Compound	Symmetry	Case	Theory	Remark	Result	observed
palladium copper germanide (PdCu6Ge)	P-6m2	-	SevenNet-l3i5 (machine-learned potential)	-	elastic stiffness c44 32.80 GPa; isotropic Poisson ratio (VRH) 0.391; aggregate compressional wave velocity VP 4.581 km s⁻¹; transverse sound velocity vt of the polycrystalline aggregate 1.942 km s⁻¹; elastic-constant Debye temperature TD 279.1 K	-
K4Cd4As2BiSb	I4mm	-	PBEsol	-	elastic stiffness c44 10.85 GPa; isotropic Poisson ratio (VRH) 0.266; aggregate compressional wave velocity VP 2.940 km s⁻¹; transverse sound velocity vt of the polycrystalline aggregate 1.661 km s⁻¹; elastic-constant Debye temperature TD 178.2 K	-
Sn2TeSe6	P-31m	-	rev-vdW-DF2	-	elastic stiffness c44 10.05 GPa; isotropic Poisson ratio (VRH) 0.280	-
intermetallic Nb5WCr4	P4/mmm	-	PET-OMat-S (machine-learned potential)	-	elastic stiffness c44 23.03 GPa; isotropic Poisson ratio (VRH) 0.404; aggregate compressional wave velocity VP 5.307 km s⁻¹; transverse sound velocity vt of the polycrystalline aggregate 2.127 km s⁻¹; elastic-constant Debye temperature TD 288.1 K	-
InAl5AsSb5	P3m1	-	MACE-MPA-0 (machine-learned potential)	-	elastic stiffness c44 20.24 GPa; isotropic Poisson ratio (VRH) 0.300; Vickers hardness (empirical model) 3.516 GPa; aggregate compressional wave velocity VP 4.330 km s⁻¹; transverse sound velocity vt of the polycrystalline aggregate 2.313 km s⁻¹; elastic-constant Debye temperature TD 248.5 K	-
ordered Mg0.25Zn0.75S	P-43m	-	HSE06	-	elastic stiffness c44 41.73 GPa; isotropic Poisson ratio (VRH) 0.315; aggregate compressional wave velocity VP 5.612 km s⁻¹; transverse sound velocity vt of the polycrystalline aggregate 2.919 km s⁻¹; elastic-constant Debye temperature TD 354.6 K	-
cobalt aluminum silicide (Co3Al3Si)	R-3m	-	PET-OMat-S (machine-learned potential)	-	elastic stiffness c44 76.53 GPa; isotropic Poisson ratio (VRH) 0.271; aggregate compressional wave velocity VP 7.163 km s⁻¹; transverse sound velocity vt of the polycrystalline aggregate 4.014 km s⁻¹; elastic-constant Debye temperature TD 570.5 K	-
intermetallic Cr7Al	I4/mmm	-	SevenNet-0 (machine-learned potential)	-	elastic stiffness c44 15.90 GPa; isotropic Poisson ratio (VRH) 0.426; aggregate compressional wave velocity VP 5.517 km s⁻¹; transverse sound velocity vt of the polycrystalline aggregate 1.985 km s⁻¹; elastic-constant Debye temperature TD 293.3 K	-
NbWCo9Cu	R3m	-	SevenNet-0 (machine-learned potential)	-	elastic stiffness c44 49.72 GPa; isotropic Poisson ratio (VRH) 0.379; aggregate compressional wave velocity VP 5.201 km s⁻¹; transverse sound velocity vt of the polycrystalline aggregate 2.300 km s⁻¹; elastic-constant Debye temperature TD 338.7 K	-
Ba2Zn3	R-3m	-	MACE-MPA-0 (machine-learned potential)	-	elastic stiffness c44 13.59 GPa; isotropic Poisson ratio (VRH) 0.326; aggregate compressional wave velocity VP 2.456 km s⁻¹; transverse sound velocity vt of the polycrystalline aggregate 1.247 km s⁻¹; elastic-constant Debye temperature TD 128.0 K	-
platinum palladium silicide (Pt2PdSi2)	P4/mbm	-	PET-OMat-S (machine-learned potential)	-	elastic stiffness c44 28.69 GPa; isotropic Poisson ratio (VRH) 0.409; aggregate compressional wave velocity VP 4.322 km s⁻¹; transverse sound velocity vt of the polycrystalline aggregate 1.695 km s⁻¹; elastic-constant Debye temperature TD 233.3 K	-
intermetallic Mo2CrMn	Fm-3m	-	PBEsol	-	elastic stiffness c44 95.64 GPa; isotropic Poisson ratio (VRH) 0.333; aggregate compressional wave velocity VP 6.694 km s⁻¹; transverse sound velocity vt of the polycrystalline aggregate 3.351 km s⁻¹; elastic-constant Debye temperature TD 475.0 K	-
CuCN2	R-3m	-	PET-OMAD-S (machine-learned potential)	-	elastic stiffness c44 16.74 GPa; isotropic Poisson ratio (VRH) 0.420; aggregate compressional wave velocity VP 5.776 km s⁻¹; transverse sound velocity vt of the polycrystalline aggregate 2.146 km s⁻¹; elastic-constant Debye temperature TD 338.7 K	-
ordered GaP0.8Sb0.2	R3m	-	PET-OMat-S (machine-learned potential)	-	elastic stiffness c44 36.69 GPa; isotropic Poisson ratio (VRH) 0.245; Vickers hardness (empirical model) 6.014 GPa; aggregate compressional wave velocity VP 5.189 km s⁻¹; transverse sound velocity vt of the polycrystalline aggregate 3.014 km s⁻¹; elastic-constant Debye temperature TD 352.7 K	-
Hg2Mg4S3Se3	P3m1	-	MACE-MPA-0+D3(BJ) (machine-learned potential)	-	elastic stiffness c44 13.33 GPa; isotropic Poisson ratio (VRH) 0.365; aggregate compressional wave velocity VP 4.038 km s⁻¹; transverse sound velocity vt of the polycrystalline aggregate 1.860 km s⁻¹; elastic-constant Debye temperature TD 212.1 K	-
sodium lithium rhodium telluride (NaLi2Rh3Te6)	R-3	-	PBEsol	-	elastic stiffness c44 23.94 GPa; isotropic Poisson ratio (VRH) 0.269; aggregate compressional wave velocity VP 3.413 km s⁻¹; transverse sound velocity vt of the polycrystalline aggregate 1.919 km s⁻¹; elastic-constant Debye temperature TD 224.8 K	-
cesium iron arsenide (CsFe2As2)	I4/mmm	-	r2SCAN	doubtful	elastic stiffness c44 26.88 GPa; isotropic Poisson ratio (VRH) 0.295; aggregate compressional wave velocity VP 3.681 km s⁻¹; transverse sound velocity vt of the polycrystalline aggregate 1.986 km s⁻¹; elastic-constant Debye temperature TD 236.9 K	Debye temperature 275 K (ThCr2Si2-type tetragonal, single crystal, calorimetric, specific heat)
Al8PAs5Sb2	R3m	-	PET-OMat-S (machine-learned potential)	-	elastic stiffness c44 32.54 GPa; isotropic Poisson ratio (VRH) 0.257; Vickers hardness (empirical model) 5.523 GPa; aggregate compressional wave velocity VP 5.553 km s⁻¹; transverse sound velocity vt of the polycrystalline aggregate 3.176 km s⁻¹; elastic-constant Debye temperature TD 360.5 K	-
B2 TiRu	Pm-3m	-	r2SCAN	-	elastic stiffness c44 93.86 GPa; isotropic Poisson ratio (VRH) 0.280; aggregate compressional wave velocity VP 6.750 km s⁻¹; transverse sound velocity vt of the polycrystalline aggregate 3.731 km s⁻¹; elastic-constant Debye temperature TD 507.9 K	-
In2Al3AsP4	R3m	-	PET-MAD-S 1.6 (machine-learned potential)	-	elastic stiffness c44 33.09 GPa; isotropic Poisson ratio (VRH) 0.277; Vickers hardness (empirical model) 5.595 GPa; aggregate compressional wave velocity VP 5.711 km s⁻¹; transverse sound velocity vt of the polycrystalline aggregate 3.174 km s⁻¹; elastic-constant Debye temperature TD 370.1 K	-
Cs-I	-	-	LDA	-	elastic stiffness c44 4.05 GPa; isotropic Poisson ratio (VRH) 0.289	C44 1.48 GPa (bcc, single crystal, 78 K), Poisson's ratio 0.295 (bcc, 298 K)
intermetallic Ti7Pb4	R-3m	-	MACE-MPA-0 (machine-learned potential)	-	elastic stiffness c44 20.25 GPa; isotropic Poisson ratio (VRH) 0.379; aggregate compressional wave velocity VP 3.632 km s⁻¹; transverse sound velocity vt of the polycrystalline aggregate 1.603 km s⁻¹; elastic-constant Debye temperature TD 198.7 K	-
Pb2AuO2I	R-3m	-	MACE-MPA-0 (machine-learned potential)	-	elastic stiffness c44 3.55 GPa; isotropic Poisson ratio (VRH) 0.447; aggregate compressional wave velocity VP 2.630 km s⁻¹; transverse sound velocity vt of the polycrystalline aggregate 0.818 km s⁻¹; elastic-constant Debye temperature TD 94.04 K	-
potassium lithium thallium arsenide (KLiTlAs)	R3m	-	PET-OMAD-S (machine-learned potential)	-	elastic stiffness c44 9.42 GPa; isotropic Poisson ratio (VRH) 0.257; aggregate compressional wave velocity VP 2.745 km s⁻¹; transverse sound velocity vt of the polycrystalline aggregate 1.569 km s⁻¹; elastic-constant Debye temperature TD 172.2 K	-
gallium palladium manganese nitride (GaPdMn2N)	P4/mmm	-	PET-OMat-S (machine-learned potential)	not the ground state	elastic stiffness c44 30.64 GPa; isotropic Poisson ratio (VRH) 0.317; aggregate compressional wave velocity VP 4.181 km s⁻¹; transverse sound velocity vt of the polycrystalline aggregate 2.165 km s⁻¹; elastic-constant Debye temperature TD 308.3 K	-
barium ruthenium cadmium nitride (Ba2RuCdN)	P4/mmm	-	SevenNet-0 (machine-learned potential)	-	elastic stiffness c44 11.09 GPa; isotropic Poisson ratio (VRH) 0.339; aggregate compressional wave velocity VP 3.489 km s⁻¹; transverse sound velocity vt of the polycrystalline aggregate 1.720 km s⁻¹; elastic-constant Debye temperature TD 188.1 K	-
TaNiAgAl	F-43m	-	HSE06	-	elastic stiffness c44 84.18 GPa; isotropic Poisson ratio (VRH) 0.377	-
Ag2ZnGeTe4	I-42m	-	PET-OMAD-S (machine-learned potential)	-	elastic stiffness c44 24.15 GPa; isotropic Poisson ratio (VRH) 0.340; aggregate compressional wave velocity VP 3.417 km s⁻¹; transverse sound velocity vt of the polycrystalline aggregate 1.683 km s⁻¹; elastic-constant Debye temperature TD 181.2 K	-
intermetallic Mn3Pb	P6_3/mmc	under 2 GPa pressure	SevenNet-l3i5 (machine-learned potential)	-	elastic stiffness c44 66.35 GPa; isotropic Poisson ratio (VRH) 0.202; aggregate compressional wave velocity VP 4.027 km s⁻¹; transverse sound velocity vt of the polycrystalline aggregate 2.461 km s⁻¹; elastic-constant Debye temperature TD 330.2 K	-
intermetallic Au7Zn2	P-31m	-	SevenNet-l3i5 (machine-learned potential)	-	elastic stiffness c44 18.64 GPa; isotropic Poisson ratio (VRH) 0.467	-
intermetallic Rh4CoAl5	P4/mmm	-	SevenNet-0 (machine-learned potential)	-	elastic stiffness c44 61.19 GPa; isotropic Poisson ratio (VRH) 0.384; aggregate compressional wave velocity VP 5.734 km s⁻¹; transverse sound velocity vt of the polycrystalline aggregate 2.485 km s⁻¹; elastic-constant Debye temperature TD 353.7 K	-
intermetallic Ti2NbAl	P4/mmm	lattice fixed to that of Ti2MoAl	MACE-MPA-0 (machine-learned potential)	-	elastic stiffness c44 82.59 GPa; isotropic Poisson ratio (VRH) 0.389; aggregate compressional wave velocity VP 6.005 km s⁻¹; transverse sound velocity vt of the polycrystalline aggregate 2.558 km s⁻¹; elastic-constant Debye temperature TD 339.4 K	-